* PbAg₄GeS₆ (Cm), at 8 GPa: SOGGA cell volume per atom 17.8 A^3/atom
* TiMgCl₆ (R3̄): HSE06 cell volume per atom 23.2 A^3/atom
* NiTaGe (P4/nmm): optB88-vdW cell volume per atom 14.5 A^3/atom
* BiNbO₄ (bismuth orthoniobate) (Cmc2₁), -0.75% biaxial strain in the (001) plane: MACE-MPA-0 (machine-learned potential) cell volume per atom 14.4 A^3/atom; vs experimental value: unstrained BiNbO4 (P-1): volume = 13.55 Å³/atom (diffraction)
* Al₂Co₂Ir₂CuHf (P4̄m2), +3% biaxial strain in the (001) plane: PET-OMAD-S (machine-learned potential) cell volume per atom 13.6 A^3/atom
* Pt₄Sr₃BaTe₄ (C2/m), -1% uniaxial strain along [010]: GGA-PBEsol cell volume per atom 26.3 A^3/atom
* Al₅Rh₂Ta (I4/mmm), at 6 GPa: PET-OMAD-S (machine-learned potential) cell volume per atom 14.0 A^3/atom
* SnHgAgCuTe₄ (I4̄), +0.75% biaxial strain in the (001) plane: r²SCAN cell volume per atom 32.3 A^3/atom
* Ga₄In₃P₃Sb₄ (R3m), +0.75% uniaxial strain along [0001]: PET-MAD-S 1.6 (machine-learned potential) cell volume per atom 27.7 A^3/atom
* Sn3Se4 (C2/m), -2% biaxial strain in the (001) plane: MACE-MPA-0 (machine-learned potential) cell volume per atom 28.6 A^3/atom
* Al₄Au₃AgO₈ (R3̄m): r²SCAN cell volume per atom 11.1 A^3/atom
* GaNi₂V (P2₁/m): SevenNet-l3i5 (machine-learned potential) cell volume per atom 12.2 A^3/atom; vs experimental value: GaNi2V (Fm-3m): volume = 12.23 Å³/atom (diffraction)
* VNbZnO₆ (Cm), -1% uniaxial strain along [100]: GGA-PBEsol cell volume per atom 11.5 A^3/atom
* Pb₁₁SnCu₂Ni₆ (Pm): GGA-PBEsol cell volume per atom 21.0 A^3/atom
* C7H6ClNO4S (P-1), -0.5% uniaxial strain along [001]: PET-OMat-S+D3(BJ) (machine-learned potential) cell volume per atom 10.8 A^3/atom; vs experimental value: unstrained C7H6ClNO4S (P-1): volume = 11.39 Å³/atom (298 K, diffraction)
* titanite-type CaGe₂O₅ (C2/c), at 12 GPa: MACE-MPA-0 (machine-learned potential) cell volume per atom 11.0 A^3/atom; vs experimental value: CaGe2O5 (P1) at ambient pressure: volume = 11.28 Å³/atom (diffraction)